First-principles data

| Formula | Space group | Case | Theory | Remark | Formation energy [eV/atom] | experiment |
|---|---|---|---|---|---|---|
| NbRuCu4 | F-43m | - | AM05 | doubtful: it includes the strain energy of another functional's geometry | 0.00 | - |
| corundum-type vanadium sesquioxide | R-3c | - | AM05 | doubtful: it includes the strain energy of another functional's geometry | -2.30 | formation enthalpy = -290 kcal/mol (298 K) |
| ordered InTe₀.₅Se₀.₅ | P6₃mc | 2D slab, layer count 1 | rev-vdW-DF2 | - | -0.31 | - |
| bismuth oxyselenide (Bi₂O₂Se) | C2/c | - | MACE-MPA-0 (machine-learned potential) | - | -1.00 | Bi2O2Se (I4/mmm): formation enthalpy = -438 kJ/mol (give or take 0.035, at 298 K, from decomposition pressures) |
| Sc₅Pd₄Zn | P4/mmm | - | PET-MAD-S 1.6 (machine-learned potential) | - | -0.83 | - |
| MgZr₂Pt | P4mm | - | r2SCAN-L | doubtful: it includes the strain energy of another functional's geometry | -0.53 | - |
| Sr5Ca | P4/mmm | - | PET-MAD-S 1.6 (machine-learned potential) | doubtful: it relaxed to a cell whose proportions differ from the given one's by over 8% | 0.01 | - |
| CdHg₅S₂Se₄ | P1 | - | PET-OMAD-S (machine-learned potential) | - | -0.26 | - |
| Sc₃Cu | Immm | - | PBEsol | - | -0.09 | - |
| ZrTi₂Sn₂S₁₀ | C2/m | 2D slab, layer count 1 | SOGGA | doubtful: it includes the strain energy of another functional's geometry | -0.94 | - |
| Tl₆SePo₂ | C2/m | - | PET-MAD-S 1.6 (machine-learned potential) | - | -0.34 | - |
| Sc₆ZnTe₂ | P-62m | - | PBEsol | - | -0.68 | - |
| LiCu4Zn4 | I4/mmm | - | PBEsol | - | -0.10 | - |
| CaIrInGa₂Al | Pmma | - | OFR2 | doubtful: it includes the strain energy of another functional's geometry | -0.52 | - |
| ordered MgSc₂Sn₀.₅Si₁.₅ | Amm2 | - | PET-OMat-S (machine-learned potential) | - | -0.60 | - |
| WCr₃Al₂C₂ | P3m1 | - | PET-OMat-S (machine-learned potential) | - | -0.16 | - |